Simulation summary

- HgPbZn$_2$Te$_4$ (C2/m): SG4 electronic DOS in a window of about ±0.2 eV centered on the Fermi energy 0.345 states/eV per atom
- Hf$_3$TiTa$_4$Si$_4$ (Amm2): PET-OMat-S (machine-learned potential) volume per atom 17.7 Å³ per atom
- B2 TiRu (Pm-3m), -1% uniaxial strain along [111]: PBEsol+DMFT maximum dynamically screened moment of a d shell in the paramagnetic state 0.033 μB, largest instantaneous d-electron local moment 1.556 μB, mass enhancement m*/m 1.116
- In$_4$Al$_3$P$_5$Bi$_2$ (R3m), at the lattice parameters of In$_4$Ga$_3$P$_5$Bi$_2$: r²SCAN electronic DOS in a window of about ±0.4 eV centered on the Fermi energy 0.296 states/eV per atom
- Ti$_4$Mo$_3$ (Cm): EAM (force field) bulk elastic modulus 156 GPa
- HgI (Pm-3m), at 0.5 GPa: MACE-MPA-0 (machine-learned potential) (remark: doubtful: it includes the strain energy of another functional's geometry) relative enthalpy ΔH vs. the I4/mmm polymorph 288.4 meV/atom
- C$_{14}$H$_4$Se$_{12}$ (P$\bar{1}$), at the lattice parameters of C$_{14}$H$_4$S$_{12}$: rVV10 average electron effective mass 1.80 m0
- cinnabar-type mercury(II) telluride, uniaxial strain ∥ [0001]: -3.6%: r²SCAN energy at which optical absorption first reaches 10 per micrometre 1.905 eV, power reflection coefficient at 589 nm 50.05 %, refractive index at 589 nm 5.399, optical extinction coefficient at a wavelength of 589 nm 1.514, refractive index at 193 nm 1.100, optical extinction coefficient at a wavelength of 193 nm 1.570 [expt.: unstrained HgTe (F-43m): refractive index = 3.7]
- Nb$_3$W$_6$Mo$_2$ (C2/m), at the lattice parameters of V$_3$W$_6$Mo$_2$: r²SCAN mean NN distance 2.681 Å, mean distance d$_{avg}$ of the 8 nearest atoms from the Nb site 2.701 Å
- caesium hexafluorouranate(V) (R$\bar{3}$): r²SCAN formation enthalpy -3.73 eV/atom [expt.: formation enthalpy = -2739 kJ/mol (298.15 K, solution calorimetry)]
- HfFe4Pt (F-43m), spins parallel: PBEsol magnetic moment per atom 1.29 Bohr magnetons per atom
- Ba$_2$SrSn$_2$O$_7$ (I4/mmm), external pressure of 15 GPa: MS2 computed bandgap energy 3.48 eV
- Tl2BaPtO4 (thallium barium platinum oxide) (I-4m2), lattice parameters set to K2BaPtO4 values: PBEsol (remark: doubtful: a missing or small moment may come from starting with too little spin, or none) electronic DOS in a window of about ±0.2 eV centered on the Fermi energy 1.189 states/eV per atom
- Na5HF4 (C2/m): HSE06 lattice constant a 10.95 Å, cell length b 3.302 Å, lattice constant c 8.088 Å, density 2.505 g/cc, mean NN distance 2.320 Å, β (conventional cell) 119.5 degrees
- Hf$_2$Sn$_3$Se$_{10}$ (C2/m), -1.5% equibiaxial strain in (001): rev-vdW-DF2 electronic DOS in a window of about ±0.4 eV centered on the Fermi energy 0.314 states/eV per atom, E$_{strain}$ 2.874 meV/atom, mean in-plane stress (negative in compression) -1.210 GPa
- AuPbSb (F$\bar{4}$3m): optB88-vdW electronic DOS in a window of about ±0.2 eV centered on the Fermi energy 0.321 states/eV per atom, average Fermi velocity 6.896 10⁵ m/s, polycrystalline shear modulus in the Voigt-Reuss-Hill approximation 10.95 GPa, Young's modulus (Voigt–Reuss–Hill average) 31.00 GPa, C$_{11}$ 91.81 GPa, C$_{12}$ 45.12 GPa
- CrFe2Al (F-43m): r²SCAN-L magnetic moment per atom 1.73 Bohr magnetons per atom [expt.: CrFe2Al (Fm-3m): saturation moment per atom = 0.3952 μB (2 K, SQUID)]
- sulfuric anhydride (P2$_1$/c): rev-vdW-DF2 volume per atom 13.1 Å³ per atom [expt.: volume = 13.78 Å³/atom (diffraction)]
- RbFeF$_6$ (R$\bar{3}$m), at the lattice parameters of RbRuF$_6$: PBEsol+U+SOC magnetic moment per atom 0.37 Bohr magnetons per atom
- 1T-niobium(IV) sulfide: rev-vdW-DF2 computed bandgap energy 0.00 eV [expt.: NbS2 (P63/mmc): band gap = 0 eV (a metal, no gap)]
- VNi$_5$As (P4/mmm): SevenNet-0 (machine-learned potential) polycrystalline shear modulus in the Voigt-Reuss-Hill approximation 55.65 GPa, Young's modulus (Voigt–Reuss–Hill average) 152.4 GPa, C$_{11}$ 227.7 GPa, C$_{12}$ 171.4 GPa, C$_{13}$ 174.1 GPa, C$_{33}$ 254.1 GPa
- MoTi$_3$NiSi$_7$ (Pmm2): PET-OMat-S (machine-learned potential) lowest optical-branch frequency at the BZ center (negative for an imaginary mode) -100.9 cm-1
- C$_{11}$H$_{24}$Cl$_6$Tl$_2$Te$_2$ (P$\bar{1}$): HSE06+D3 volume per atom 13.8 Å³ per atom
- Zr$_3$Nb$_3$Ir$_2$ (Pmm2): AM05 computed bandgap energy 0.00 eV